Relaxed structures from a DFT study of interstitial Ni in GeTe (R3m)

They can include metastable forms and reference structures, such as a clean host or a free molecule. Learned potentials proposed many of the starting structures, and made any amorphous part.

A periodic cell (Ge25NiTe25), relaxed in r2SCAN+rVV10 with forces of up to 0.25 eV/Å left:
51
Lattice="0 0 -10.8076 10.4285 6.0209 -3.6025 0 -12.0418 -3.6025" pbc="T T T"
Te 8.407 -7.184 -16.485
Ge 8.32 -4.784 -14.466
Ge 10.414 -1.218 -14.47
Te 6.264 -5.998 -12.968
Te 0.041 -9.596 -12.915
Te 4.195 -9.618 -12.948
Te 2.087 -5.982 -12.947
Te 4.194 -2.39 -12.949
Te 8.371 -2.385 -12.943
Te 6.266 1.226 -12.928
Ge 2.064 -10.847 -10.879
Ge 4.093 -7.191 -10.921
Ge 6.218 -3.652 -10.905
Ge 4.173 -0.015 -10.863
Ge 8.313 -0.024 -10.868
Ge 6.193 3.57 -10.915
Ge 2.082 -3.619 -10.849
Te 6.168 -8.471 -9.41
Te 8.365 2.399 -9.357
Te 2.107 -8.412 -9.339
Te 0.062 -4.793 -9.312
Te 4.206 -4.807 -9.35
Te 8.377 -4.806 -9.338
Te 2.131 -1.189 -9.318
Te 6.292 -1.222 -9.339
Ge 0.026 -9.668 -7.279
Ge 6.261 -6.056 -7.276
Ge 2.047 -6.032 -7.276
Ge 0.016 -2.445 -7.257
Ge 4.152 -2.418 -7.27
Ge 6.249 1.131 -7.312
Ge 10.373 1.192 -7.308
Ge 8.308 4.789 -7.284
Ge 8.334 -2.429 -7.25
Te 8.369 0.017 -5.752
Te 2.115 -10.817 -5.704
Te 0.029 -7.218 -5.743
Te 4.201 -7.225 -5.729
Te 2.12 -3.596 -5.737
Te 6.305 -3.572 -5.71
Te 0.042 0.023 -5.733
Te 4.197 0.007 -5.739
Ni 8.216 4.609 -4.7
Ge 2.071 -8.428 -3.659
Ge 4.142 -4.836 -3.666
Ge 6.224 -1.242 -3.679
Ge 2.077 -1.146 -3.693
Ge 8.325 2.363 -3.686
Ge 10.405 6.007 -3.659
Ge 4.145 2.391 -3.635
Te 0.051 -2.394 -2.14

A periodic cell (Ge25NiTe25, charge +1, atomic moments summing to 0.8 μB), relaxed in r2SCAN+rVV10 with forces of up to 0.18 eV/Å left:
51
Lattice="0 0 -10.8076 10.4285 6.0209 -3.6025 0 -12.0418 -3.6025" pbc="T T T"
Ge 10.314 -1.159 -14.566
Ge 8.318 -4.845 -14.474
Te 0.009 -9.624 -12.988
Te 2.096 -6.017 -12.985
Te 6.265 -6.02 -12.956
Te 4.186 -2.403 -12.964
Te 8.362 -2.4 -12.973
Te 6.298 1.206 -12.971
Te 8.366 4.828 -12.968
Ge 2.061 -3.608 -10.886
Ge 6.234 -3.621 -10.86
Ge 10.41 -3.606 -10.891
Ge 4.147 -0.044 -10.898
Ge 8.337 -0.031 -10.876
Ge 10.396 3.606 -10.871
Ge 4.173 -7.304 -10.83
Ge 6.256 3.609 -10.832
Ni 4.174 -9.629 -9.432
Te 0.009 -4.794 -9.374
Te 8.359 -4.8 -9.359
Te 2.106 -1.204 -9.385
Te 6.263 -1.2 -9.384
Te 4.156 2.394 -9.366
Te 8.35 2.414 -9.355
Te 1.988 -8.358 -9.311
Te 4.184 -4.808 -9.343
Te 10.426 6.02 -9.322
Ge 4.155 -2.535 -7.361
Ge 8.478 4.895 -7.406
Ge 2.075 -6.039 -7.269
Ge 6.26 -6.009 -7.304
Ge 8.335 -2.434 -7.28
Ge 10.412 1.183 -7.256
Ge 2.163 1.248 -7.223
Ge 6.195 1.241 -7.229
Te 0.017 -7.22 -5.756
Te 4.199 -7.19 -5.761
Te 2.106 -3.603 -5.768
Te 6.283 -3.621 -5.772
Te 4.188 -0.121 -5.712
Te 8.359 0.008 -5.739
Te 6.37 3.676 -5.738
Ge 2.039 -8.432 -3.687
Ge 4.145 -4.811 -3.674
Ge 2.082 -1.227 -3.687
Ge 6.235 -1.213 -3.669
Ge 8.356 2.398 -3.701
Ge 10.396 5.996 -3.663
Ge 4.198 2.424 -3.495
Te 0.019 -2.404 -2.158
Te 2.111 1.218 -2.18

A periodic cell (Ge25NiTe25, charge +4), relaxed in HSE06:
51
Lattice="0 0 -10.8076 10.4285 6.0209 -3.6025 0 -12.0418 -3.6025" pbc="T T T"
Te 8.37 -7.124 -16.502
Ge 6.219 -8.448 -14.455
Ge 8.309 -4.768 -14.461
Ge 10.374 -1.205 -14.453
Ge 0 -11.994 -14.363
Ge 8.382 2.22 -14.391
Te 2.099 -5.974 -12.963
Te 6.268 -5.966 -12.988
Te 4.218 -2.349 -12.991
Te 6.291 1.278 -13.014
Te 0.032 -9.565 -12.893
Te 4.203 -9.598 -12.926
Te 8.37 -2.378 -12.95
Ge 4.036 -7.158 -10.888
Ge 6.188 -3.668 -10.876
Ge 10.42 -3.689 -10.876
Ge 2.029 -3.599 -10.853
Ge 8.324 -0.08 -10.869
Ge 4.142 -0.019 -10.762
Te 6.217 -8.404 -9.426
Te 8.371 -4.898 -9.383
Te 4.134 -4.759 -9.372
Te 8.371 2.381 -9.387
Te 2.083 -8.378 -9.344
Te 0.026 -4.773 -9.337
Te 2.129 -1.178 -9.279
Te 6.279 -1.212 -9.349
Ge 8.228 4.725 -7.395
Ge 4.158 -9.583 -7.313
Ge 10.35 1.112 -7.336
Ge 6.228 1.17 -7.299
Ge 2.121 -6.061 -7.219
Ge 6.222 -5.993 -7.204
Ge 8.305 -2.483 -7.221
Ge 0.001 -2.424 -7.234
Ge 4.151 -2.406 -7.239
Ge 2.063 1.191 -7.241
Te 0.039 -7.251 -5.789
Te 2.127 -3.591 -5.751
Te 4.198 -7.216 -5.736
Te 6.293 -3.569 -5.69
Te 0.047 0.023 -5.75
Te 4.205 0.02 -5.745
Te 8.377 0.052 -5.741
Ni 8.457 4.289 -4.627
Ge 2.108 -1.098 -3.759
Ge 4.12 -4.773 -3.655
Ge 6.253 -1.225 -3.665
Ge 2.067 -8.423 -3.608
Te 0.068 -2.458 -2.316
Te 2.137 1.233 -2.196

A periodic cell (Ge25NiTe25, charge +4, net moment 2 μB), relaxed in HSE06 with forces of up to 0.10 eV/Å left:
51
Lattice="0 0 -10.8076 10.4285 6.0209 -3.6025 0 -12.0418 -3.6025" pbc="T T T"
Te 8.384 -7.129 -16.408
Ge 8.328 -4.776 -14.469
Ge 10.407 -1.215 -14.44
Ge 8.342 2.129 -14.418
Ge 0.054 -11.97 -14.338
Te 2.099 -5.978 -12.958
Te 6.279 -5.984 -13.004
Te 4.198 -2.371 -12.954
Te 8.378 -2.36 -12.953
Te 6.28 1.22 -12.964
Te 0.02 -9.568 -12.913
Te 4.201 -9.599 -12.938
Ge 8.263 -7.26 -11.08
Ge 2.09 -10.828 -10.864
Ge 4.043 -7.158 -10.928
Ge 6.2 -3.668 -10.86
Ge 2.044 -3.594 -10.875
Ge 8.333 -0.075 -10.866
Ge 6.237 3.599 -10.862
Ge 10.421 -3.679 -10.845
Ge 4.141 -0.021 -10.787
Te 6.23 -8.42 -9.498
Te 2.112 -8.38 -9.369
Te 8.373 -4.87 -9.369
Te 4.168 -4.778 -9.352
Te 6.296 -1.214 -9.37
Te 8.376 2.396 -9.393
Te 0.03 -4.789 -9.349
Te 2.129 -1.186 -9.294
Ge 4.163 -9.609 -7.295
Ge 8.288 -2.476 -7.256
Ge 10.328 1.149 -7.288
Ge 6.234 1.157 -7.305
Ge 2.096 -6.053 -7.222
Ge 6.154 -5.971 -7.213
Ge -0.001 -2.422 -7.244
Ge 4.146 -2.403 -7.243
Te 0.048 -7.25 -5.775
Te 2.137 -3.584 -5.754
Te 0.049 0.028 -5.774
Te 4.199 0.038 -5.768
Te 4.192 -7.208 -5.727
Te 6.285 -3.591 -5.728
Te 8.35 0.044 -5.721
Ni 8.367 4.391 -4.579
Ge 2.113 -1.14 -3.734
Ge 2.059 -8.422 -3.621
Ge 4.105 -4.794 -3.646
Ge 6.236 -1.231 -3.63
Te 0.065 -2.439 -2.268
Te 2.137 1.228 -2.172

A periodic cell (Ge25NiTe25, charge +3, net moment 1 μB), relaxed in HSE06:
51
Lattice="0 0 -10.8076 10.4285 6.0209 -3.6025 0 -12.0418 -3.6025" pbc="T T T"
Te 8.456 -7.144 -16.464
Ge 0.07 -11.994 -14.38
Ge 8.319 -4.805 -14.422
Ge 10.386 -1.22 -14.432
Ge 8.294 2.247 -14.408
Te 2.093 -5.979 -12.986
Te 6.265 -5.993 -12.984
Te 4.21 -2.406 -12.951
Te 0.051 -9.555 -12.921
Te 8.38 -2.395 -12.931
Te 6.272 1.208 -12.946
Ge 4.043 -7.184 -10.938
Ge 6.228 -3.666 -10.909
Ge 2.05 -3.589 -10.861
Ge 8.326 -0.056 -10.866
Ge 4.172 -0.034 -10.854
Ge 6.204 3.576 -10.873
Te 6.195 -8.454 -9.558
Te 4.214 -4.803 -9.384
Te 8.407 -4.835 -9.381
Te 6.291 -1.224 -9.387
Te 4.196 2.416 -9.386
Te 8.371 2.389 -9.379
Te 2.097 -8.394 -9.347
Te 0.017 -4.756 -9.341
Te 2.176 -1.2 -9.318
Ge 8.292 4.788 -7.421
Ge 0.039 -9.672 -7.271
Ge 4.163 -9.637 -7.277
Ge 8.344 -2.451 -7.252
Ge 6.229 1.095 -7.332
Ge 10.367 1.207 -7.303
Ge 2.044 -6.038 -7.219
Ge 6.137 -6.006 -7.191
Ge 0.006 -2.437 -7.211
Ge 4.137 -2.433 -7.223
Ge 2.071 1.191 -7.207
Te 8.375 0.044 -5.766
Te 0.03 -7.21 -5.748
Te 4.188 -7.221 -5.739
Te 2.123 -3.596 -5.72
Te 6.323 -3.625 -5.725
Te 0.055 0.025 -5.694
Te 4.21 -0.007 -5.741
Ni 8.162 4.603 -4.642
Ge 2.068 -8.412 -3.655
Ge 4.128 -4.813 -3.661
Ge 2.09 -1.141 -3.688
Ge 6.229 -1.253 -3.621
Te 0.042 -2.368 -2.195
Te 2.145 1.236 -2.163

A periodic cell (Ge25NiTe25, charge +2), relaxed in HSE06:
51
Lattice="0 0 -10.8076 10.4285 6.0209 -3.6025 0 -12.0418 -3.6025" pbc="T T T"
Ge 10.381 -1.25 -14.468
Ge 8.322 -4.855 -14.422
Ge 8.305 2.348 -14.406
Te 0.023 -9.626 -12.965
Te 2.125 -6.064 -12.951
Te 8.355 -2.403 -12.952
Te 6.28 -6.025 -12.918
Te 4.189 -2.439 -12.916
Te 6.288 1.192 -12.895
Te 8.381 4.816 -12.948
Ge 4.203 -7.157 -10.939
Ge 4.148 -0.097 -10.905
Ge 8.306 -0.01 -10.853
Ge 6.272 3.595 -10.858
Ge 2.054 -3.652 -10.835
Ge 10.394 -3.665 -10.827
Ge 6.222 -3.636 -10.834
Ge 10.398 3.575 -10.819
Te 4.165 2.387 -9.481
Te 2.114 -1.219 -9.366
Te 2.14 -8.466 -9.324
Te 0.031 -4.833 -9.328
Te 4.201 -4.768 -9.3
Te 8.368 -4.838 -9.35
Te 6.261 -1.179 -9.348
Te 10.426 -1.201 -9.316
Te 8.367 2.396 -9.314
Ge 4.13 -2.468 -7.263
Ge 6.34 1.155 -7.326
Ge 8.353 4.8 -7.284
Ge 2.047 -6.064 -7.194
Ge 6.205 -6.057 -7.2
Ge 8.316 -2.452 -7.234
Ge 2.064 1.172 -7.249
Ge 10.413 1.153 -7.236
Ni 4.283 2.459 -6.973
Te 4.193 -7.227 -5.692
Te 2.113 -3.632 -5.747
Te 6.279 -3.607 -5.726
Te 0.004 -0.019 -5.671
Te 4.188 0.028 -5.728
Te 8.423 -0.036 -5.698
Te 6.286 3.611 -5.69
Ge 2.007 -8.434 -3.701
Ge 10.377 5.971 -3.672
Ge 4.16 -4.875 -3.649
Ge 2.042 -1.241 -3.619
Ge 6.213 -1.248 -3.593
Ge 4.153 2.373 -3.638
Te 2.098 1.19 -2.153
Te 0.014 -2.405 -2.141

A periodic cell (Ge25NiTe25, charge +2), relaxed in HSE06 with forces of up to 0.11 eV/Å left:
51
Lattice="0 0 -10.8076 10.4285 6.0209 -3.6025 0 -12.0418 -3.6025" pbc="T T T"
Ge 8.297 -4.828 -14.461
Ge 10.413 -1.25 -14.441
Te 8.369 4.81 -12.952
Te 0.04 -9.647 -12.937
Te 2.108 -6.029 -12.944
Te 6.281 -6.019 -12.937
Te 4.198 -2.425 -12.938
Te 8.374 -2.424 -12.938
Te 6.292 1.194 -12.909
Ge 4.123 -7.082 -10.914
Ge 4.146 -0.075 -10.886
Ge 10.414 3.545 -10.858
Ge 6.29 3.609 -10.879
Ge 2.049 -3.654 -10.839
Ge 6.252 -3.651 -10.841
Ge 10.403 -3.64 -10.832
Ge 8.321 -0.029 -10.836
Te 4.196 2.4 -9.506
Te 2.097 -8.401 -9.309
Te 0.03 -4.828 -9.333
Te 4.199 -4.768 -9.311
Te 8.371 -4.833 -9.335
Te 2.114 -1.196 -9.334
Te 6.281 -1.214 -9.342
Te 8.376 2.395 -9.335
Ge 1.914 1.084 -7.313
Ge 6.374 1.06 -7.311
Ge 6.225 -6.051 -7.224
Ge 2.066 -6.049 -7.214
Ge 8.307 -2.453 -7.236
Ge 4.143 -2.432 -7.236
Ge 10.411 1.186 -7.239
Ge 8.307 4.774 -7.244
Ni 4.194 2.406 -6.923
Te 0.018 -7.227 -5.733
Te 4.199 -7.223 -5.704
Te 2.107 -3.609 -5.733
Te 6.28 -3.614 -5.73
Te 0.007 -0.018 -5.742
Te 4.22 -0.034 -5.709
Te 8.417 -0.033 -5.709
Te 6.298 3.614 -5.726
Ge 2.028 -8.448 -3.681
Ge 10.394 5.98 -3.65
Ge 4.154 -4.853 -3.631
Ge 2.069 -1.246 -3.627
Ge 6.242 -1.24 -3.612
Ge 4.15 2.373 -3.564
Ge 8.319 2.363 -3.622
Te 0.019 -2.409 -2.13
Te 2.097 1.189 -2.116

A periodic cell (Ge25NiTe25, charge -2, net moment 2 μB), relaxed in HSE06 with forces of up to 0.12 eV/Å left:
51
Lattice="0 0 -10.8076 10.4285 6.0209 -3.6025 0 -12.0418 -3.6025" pbc="T T T"
Te 10.411 -3.608 -16.47
Ge 8.397 -4.753 -14.558
Te 2.072 -6.006 -12.946
Te 6.208 -6.031 -12.907
Te 4.172 -2.413 -12.92
Te 8.346 -2.423 -12.944
Te 6.222 1.191 -12.883
Te 8.352 4.821 -12.894
Ge 4.211 -7.13 -11.016
Ge 0.028 -7.247 -10.855
Ge 6.246 -3.656 -10.885
Ge 2.097 -3.593 -10.876
Ge 4.217 0.008 -10.911
Ge 8.354 0.007 -10.877
Ge 6.219 3.587 -10.902
Te 4.18 2.409 -9.351
Te 2.061 -8.447 -9.27
Te 0.044 -4.814 -9.284
Te 4.162 -4.829 -9.336
Te 8.353 -4.827 -9.291
Te 2.077 -1.226 -9.266
Te 6.263 -1.229 -9.337
Te 8.313 2.363 -9.3
Ge 0.119 -9.593 -7.37
Ge 6.363 1.192 -7.412
Ge 2.051 -6.023 -7.293
Ge 6.284 -6.03 -7.316
Ge 0.084 -2.408 -7.35
Ge 4.171 -2.38 -7.255
Ge 8.361 -2.42 -7.268
Ge 10.389 1.216 -7.292
Ge 8.308 4.793 -7.251
Ge 2.064 1.188 -7.226
Te 6.109 3.527 -5.766
Te 4.146 -7.25 -5.679
Te 0.001 -7.229 -5.708
Te 2.078 -3.607 -5.736
Te 6.28 -3.582 -5.68
Te 0.019 0.006 -5.734
Te 4.155 -0.015 -5.675
Te 8.335 -0.004 -5.734
Ni 8.145 4.647 -4.784
Ge 2.187 -1.118 -3.772
Ge 2.125 -8.401 -3.71
Ge 4.19 -4.824 -3.674
Ge 6.246 -1.24 -3.7
Ge 8.348 2.402 -3.71
Ge 10.422 6.014 -3.674
Ge 4.14 2.389 -3.612
Te 0.009 -2.397 -2.099
Te 2.075 1.198 -2.087

A periodic cell (Ge25NiTe25, charge +2, net moment 2 μB), relaxed in DD-RSH-CAM:
51
Lattice="0 0 -10.8076 10.4285 6.0209 -3.6025 0 -12.0418 -3.6025" pbc="T T T"
Te 8.427 -7.157 -16.348
Ge 8.326 -4.805 -14.458
Ge 0.132 -11.956 -14.358
Ge 10.408 -1.211 -14.445
Ge 8.337 2.174 -14.409
Te 2.073 -5.99 -12.953
Te 6.251 -5.996 -12.963
Te 0.024 -9.575 -12.888
Te 4.181 -2.394 -12.932
Te 8.371 -2.38 -12.901
Te 6.269 1.21 -12.921
Ge 4.085 -7.172 -10.955
Ge 6.193 -3.668 -10.914
Ge 2.044 -3.6 -10.9
Ge 8.318 -0.089 -10.883
Ge 6.213 3.58 -10.872
Ge 10.425 3.59 -10.854
Ge 4.157 -0.032 -10.838
Te 6.194 -8.458 -9.544
Te 8.368 -4.793 -9.402
Te 8.362 2.385 -9.36
Te 2.11 -8.4 -9.339
Te 0.029 -4.787 -9.307
Te 4.186 -4.814 -9.33
Te 2.142 -1.211 -9.286
Te 6.28 -1.238 -9.349
Te 4.174 2.41 -9.328
Ge 8.311 4.798 -7.605
Ge 6.262 1.119 -7.353
Ge 0.052 -9.669 -7.306
Ge 8.33 -2.463 -7.292
Ge 2.118 1.22 -7.264
Ge 10.358 1.164 -7.324
Ge 2.059 -6.045 -7.223
Ge 6.089 -5.93 -7.195
Ge 4.16 -2.428 -7.244
Te 0.015 -7.24 -5.731
Te 4.181 -7.224 -5.706
Te 2.125 -3.603 -5.701
Te 6.296 -3.598 -5.697
Te 0.044 0.022 -5.719
Te 4.211 0.01 -5.743
Te 8.353 0.018 -5.726
Ni 8.275 4.685 -4.662
Ge 4.087 -4.798 -3.678
Ge 2.113 -1.142 -3.729
Ge 4.18 2.413 -3.699
Ge 2.058 -8.427 -3.642
Ge 6.234 -1.233 -3.623
Te 0.075 -2.42 -2.232
Te 2.141 1.23 -2.136

A periodic cell (Ge25NiTe25, charge +1, net moment 1 μB), relaxed in DD-RSH-CAM:
51
Lattice="0 0 -10.8076 10.4285 6.0209 -3.6025 0 -12.0418 -3.6025" pbc="T T T"
Ge 10.421 -1.286 -14.529
Ge 6.215 -8.411 -14.432
Ge 8.322 -4.818 -14.437
Te 10.373 1.152 -13.093
Te 2.114 -6.021 -12.952
Te 0.039 -9.654 -12.938
Te 6.3 -5.995 -12.894
Te 4.224 -2.376 -12.909
Te 8.387 -2.398 -12.923
Te 6.296 1.238 -12.932
Te 8.384 4.82 -12.912
Ge 2.024 -3.623 -11.057
Ge 4.114 -7.234 -10.88
Ge 8.271 -7.195 -10.873
Ge 6.258 -3.563 -10.869
Ge 4.217 0.001 -10.893
Ge 8.333 0.003 -10.868
Ge 10.411 -3.612 -10.819
Ge 10.229 3.732 -10.824
Te 2.139 -1.132 -9.384
Te 2.107 -8.416 -9.319
Te 6.258 -8.384 -9.335
Te 4.225 -4.806 -9.347
Te 8.364 -4.79 -9.312
Te 6.312 -1.168 -9.314
Te 4.2 2.421 -9.312
Te 8.357 2.432 -9.307
Ni 1.888 -3.626 -8.249
Ge 6.216 -5.998 -7.269
Ge 2.085 1.181 -7.279
Ge 10.4 1.199 -7.269
Ge 4.158 -9.629 -7.24
Ge 2.089 -6.15 -7.205
Ge 4.244 -2.371 -7.152
Ge 8.339 -2.418 -7.24
Ge 6.232 1.212 -7.227
Te 2.129 -10.808 -5.696
Te 0.017 -7.212 -5.698
Te 4.232 -7.207 -5.684
Te 6.332 -3.605 -5.677
Te 0.044 0.025 -5.7
Te 4.215 0.048 -5.676
Te 8.366 0.014 -5.716
Te 2.186 -3.585 -5.588
Ge 2.067 -8.486 -3.666
Ge 4.167 -4.812 -3.651
Ge 8.282 2.438 -3.719
Ge 10.401 5.992 -3.681
Ge 2.084 -1.202 -3.647
Ge 6.275 -1.184 -3.646
Te 0.01 -2.378 -2.143

A periodic cell (Ge25NiTe25, charge -1, net moment 1 μB), relaxed in DD-RSH-CAM:
51
Lattice="0 0 -10.8076 10.4285 6.0209 -3.6025 0 -12.0418 -3.6025" pbc="T T T"
Te 10.415 -3.621 -16.53
Ge 10.363 -1.174 -14.555
Ge 8.34 -4.813 -14.53
Te 2.095 -6.02 -12.92
Te 6.253 -6.028 -12.904
Te 4.158 -2.409 -12.905
Te 8.35 -2.413 -12.935
Te 6.287 1.196 -12.88
Te 8.333 4.811 -12.9
Ge 4.24 -7.15 -11.043
Ge 2.059 -3.62 -10.928
Ge 6.258 -3.631 -10.864
Ge 4.159 -0.023 -10.916
Ge 8.362 0.004 -10.912
Ge 6.264 3.614 -10.942
Te 0.005 -4.815 -9.296
Te 4.169 -4.84 -9.343
Te 8.338 -4.817 -9.271
Te 2.074 -1.215 -9.324
Te 6.262 -1.197 -9.318
Te 10.423 -1.218 -9.301
Te 4.176 2.408 -9.335
Te 8.334 2.405 -9.303
Te 1.906 -8.376 -9.245
Ge 0.02 -9.599 -7.365
Ge 2.077 1.194 -7.362
Ge 6.361 1.22 -7.44
Ge 8.468 4.885 -7.362
Ge 2.057 -6.053 -7.279
Ge 6.303 -5.999 -7.339
Ge 4.168 -2.483 -7.349
Ge 0.006 -2.415 -7.324
Ge 8.325 -2.43 -7.324
Ge 10.415 1.21 -7.263
Ni 4.171 2.408 -6.017
Te 6.413 3.701 -5.751
Te 4.181 -7.197 -5.674
Te 2.088 -3.608 -5.73
Te 6.261 -3.612 -5.694
Te 0.01 0.007 -5.738
Te 8.323 0.011 -5.74
Te 10.427 3.605 -5.67
Te 4.13 -0.182 -5.644
Ge 2.126 -1.208 -3.764
Ge 2.063 -8.432 -3.709
Ge 4.187 -4.809 -3.705
Ge 6.22 -1.217 -3.677
Ge 8.388 2.434 -3.735
Ge 10.385 5.992 -3.697
Ge 4.172 2.407 -3.452
Te 2.059 1.188 -2.099

A periodic cell (Ge25NiTe25, charge -2), relaxed in DD-RSH-CAM with forces of up to 0.14 eV/Å left:
51
Lattice="0 0 -10.8076 10.4285 6.0209 -3.6025 0 -12.0418 -3.6025" pbc="T T T"
Ge 10.307 -1.191 -14.601
Ge 8.294 -4.88 -14.495
Te 8.367 -2.413 -12.958
Te 0.025 -9.619 -12.938
Te 6.267 -6.06 -12.931
Te 2.089 -6.026 -12.95
Te 4.184 -2.423 -12.919
Te 6.314 1.228 -12.913
Te 8.367 4.828 -12.925
Ge 6.35 3.662 -11.101
Ge 4.199 -7.584 -10.961
Ge 2.07 -3.586 -10.862
Ge 4.163 -0.077 -10.944
Ge 8.306 0.016 -10.899
Ge 10.352 3.6 -10.894
Ge 6.212 -3.654 -10.841
Te 4.292 2.478 -9.545
Te 4.183 -4.861 -9.316
Te 0.023 -4.805 -9.3
Te 8.34 -4.832 -9.274
Te 2.108 -1.189 -9.338
Te 6.26 -1.204 -9.349
Te 10.422 -1.189 -9.316
Te 8.318 2.436 -9.329
Te 1.93 -8.425 -9.16
Ge 8.55 4.935 -7.454
Ge 4.125 -2.527 -7.401
Ge 5.969 1.401 -7.356
Ge 0.007 -9.634 -7.326
Ge 2.069 -6.048 -7.263
Ge 6.299 -5.993 -7.341
Ge 8.361 -2.442 -7.262
Ge 2.422 1.399 -7.309
Ge 10.376 1.181 -7.238
Ni 4.181 2.414 -5.905
Te 2.095 -3.586 -5.755
Te 4.221 -7.192 -5.709
Te 6.281 -3.598 -5.697
Te 0.041 0.021 -5.674
Te 8.315 0.025 -5.716
Te 10.417 3.62 -5.671
Te 6.381 3.684 -5.665
Te 4.099 -0.138 -5.564
Ge 10.41 6.011 -3.799
Ge 2.015 -8.404 -3.74
Ge 4.167 -4.859 -3.695
Ge 2.094 -1.2 -3.725
Ge 6.225 -1.208 -3.664
Ge 8.39 2.426 -3.742
Ge 4.154 2.394 -3.534
Te 2.015 1.16 -2.045

A periodic cell (Ge25NiTe25, charge +4), relaxed in DD-RSH-CAM:
51
Lattice="0 0 -10.8076 10.4285 6.0209 -3.6025 0 -12.0418 -3.6025" pbc="T T T"
Te 8.414 -7.131 -16.335
Ge 8.325 -4.818 -14.468
Ge 8.338 2.204 -14.464
Ge 10.372 -1.213 -14.436
Ge 0.074 -11.974 -14.307
Te 2.095 -5.963 -12.977
Te 6.273 -5.99 -12.989
Te 4.206 -2.371 -12.956
Te 6.294 1.24 -12.959
Te 0.037 -9.552 -12.873
Te 8.389 -2.367 -12.9
Ge 4.042 -7.196 -10.934
Ge 6.181 -3.695 -10.888
Ge 2.017 -3.626 -10.879
Ge 8.328 -0.119 -10.915
Ge 6.219 3.59 -10.899
Ge 10.401 3.608 -10.873
Ge 4.157 -0.046 -10.826
Te 6.234 -8.426 -9.524
Te 8.372 -4.837 -9.358
Te 6.317 -1.242 -9.363
Te 8.373 2.406 -9.391
Te 2.113 -8.397 -9.344
Te 0.022 -4.76 -9.317
Te 4.191 -4.815 -9.319
Te 2.158 -1.203 -9.282
Te 4.211 2.421 -9.328
Ge 8.23 4.748 -7.626
Ge 0.019 -9.681 -7.273
Ge 4.148 -9.628 -7.295
Ge 8.315 -2.501 -7.305
Ge 6.224 1.122 -7.322
Ge 2.095 1.195 -7.263
Ge 10.328 1.157 -7.312
Ge 2.066 -6.032 -7.22
Ge 6.128 -5.974 -7.216
Ge 4.152 -2.437 -7.224
Te 0.038 -7.231 -5.728
Te 4.182 -7.206 -5.7
Te 2.145 -3.588 -5.705
Te 6.316 -3.601 -5.701
Te 0.059 0.03 -5.715
Te 4.228 0.02 -5.731
Te 8.374 0.04 -5.714
Ni 8.357 4.637 -4.661
Ge 4.066 -4.784 -3.718
Ge 2.073 -1.137 -3.706
Ge 2.057 -8.434 -3.648
Ge 6.235 -1.227 -3.635
Te 0.075 -2.412 -2.217
Te 2.14 1.233 -2.132

A periodic cell (Ge25NiTe25, charge +3, net moment 1 μB), relaxed in DD-RSH-CAM:
51
Lattice="0 0 -10.8076 10.4285 6.0209 -3.6025 0 -12.0418 -3.6025" pbc="T T T"
Te 8.432 -7.154 -16.324
Ge 8.327 -4.811 -14.464
Ge 10.393 -1.216 -14.431
Ge 8.33 2.164 -14.432
Ge 0.136 -11.957 -14.328
Te 2.072 -5.973 -12.965
Te 6.261 -5.996 -12.983
Te 0.039 -9.562 -12.888
Te 4.186 -2.388 -12.928
Te 8.384 -2.373 -12.893
Te 6.279 1.202 -12.922
Ge 4.069 -7.191 -10.948
Ge 6.191 -3.678 -10.908
Ge 2.035 -3.606 -10.903
Ge 8.32 -0.114 -10.901
Ge 6.214 3.583 -10.893
Ge 10.421 3.595 -10.864
Ge 4.163 -0.036 -10.844
Te 6.207 -8.454 -9.551
Te 8.376 -4.792 -9.394
Te 6.297 -1.246 -9.362
Te 8.367 2.393 -9.381
Te 2.118 -8.398 -9.338
Te 0.03 -4.783 -9.312
Te 4.198 -4.815 -9.325
Te 2.164 -1.206 -9.285
Te 4.187 2.413 -9.329
Ge 8.288 4.785 -7.642
Ge 0.044 -9.676 -7.291
Ge 8.322 -2.47 -7.3
Ge 6.236 1.11 -7.346
Ge 2.117 1.217 -7.264
Ge 10.344 1.168 -7.315
Ge 2.05 -6.038 -7.22
Ge 6.069 -5.929 -7.209
Ge 4.147 -2.434 -7.232
Te 0.027 -7.237 -5.727
Te 4.178 -7.211 -5.708
Te 2.138 -3.598 -5.694
Te 6.303 -3.6 -5.702
Te 0.056 0.027 -5.717
Te 4.217 0.015 -5.739
Te 8.359 0.027 -5.721
Ni 8.279 4.706 -4.647
Ge 4.066 -4.787 -3.696
Ge 2.093 -1.151 -3.709
Ge 4.167 2.407 -3.686
Ge 2.061 -8.421 -3.648
Ge 6.234 -1.242 -3.617
Te 0.073 -2.416 -2.218
Te 2.139 1.227 -2.127

A periodic cell (Ge25NiTe25, charge +2), relaxed in DD-RSH-CAM with forces of up to 0.13 eV/Å left:
51
Lattice="0 0 -10.8076 10.4285 6.0209 -3.6025 0 -12.0418 -3.6025" pbc="T T T"
Te 10.422 -3.618 -16.508
Ge 8.35 -4.811 -14.481
Te 2.11 -6.043 -12.92
Te 6.261 -6.03 -12.9
Te 4.183 -2.427 -12.943
Te 8.363 -2.412 -12.917
Te 6.277 1.188 -12.883
Te 8.348 4.808 -12.906
Ge 4.253 -6.992 -10.956
Ge 2.033 -3.65 -10.869
Ge 6.256 -3.671 -10.873
Ge 10.405 -3.651 -10.872
Ge 4.112 -0.098 -10.914
Ge 8.325 -0.027 -10.873
Ge 6.249 3.595 -10.906
Ge 0.03 -7.29 -10.848
Te 4.129 2.374 -9.524
Te 2.136 -8.462 -9.317
Te 0.031 -4.834 -9.306
Te 4.2 -4.754 -9.306
Te 8.361 -4.823 -9.339
Te 2.059 -1.221 -9.324
Te 6.262 -1.191 -9.321
Te 10.415 -1.206 -9.339
Te 8.332 2.39 -9.286
Te 10.413 5.994 -9.314
Te 6.336 -8.369 -9.232
Ge 6.485 1.007 -7.41
Ge 0 -2.472 -7.252
Ge 4.162 -2.416 -7.254
Ge 1.931 1.1 -7.305
Ge 8.33 4.766 -7.269
Ge 2.053 -6.062 -7.243
Ge 6.213 -6.044 -7.213
Ge 8.29 -2.471 -7.248
Ni 4.386 2.433 -6.887
Te 4.173 -7.221 -5.679
Te 2.114 -3.618 -5.725
Te 6.251 -3.597 -5.686
Te 4.182 0.001 -5.693
Te 8.394 -0.019 -5.721
Ge 1.999 -8.433 -3.707
Ge 4.155 -4.857 -3.656
Ge 0.01 -4.829 -3.679
Ge 10.373 5.963 -3.652
Ge 2.055 -1.241 -3.637
Ge 6.244 -1.242 -3.633
Ge 8.312 2.366 -3.619
Ge 4.142 2.361 -3.549
Te 0.016 -2.418 -2.113
Te 2.071 1.185 -2.097
